PBE run on 2H-barium manganite [P63/mmc, #194] (remark: not the ground state) finished: largest spin moment on one atom = 2.813 μB; vs lab value: ordered moment 1.31 μB (for Mn, 1.7 K, neutron powder diffraction)